DFT results

* rutile TiO2 (space group P42/mnm): DFT-LDA cell volume per atom 10.1 Å^3/atom [measured: volume 10.41 Å³/atom (diffraction)]
* Hf2N2O (space group P-1): DFT (r2SCAN) cell volume per atom 12.4 Å^3/atom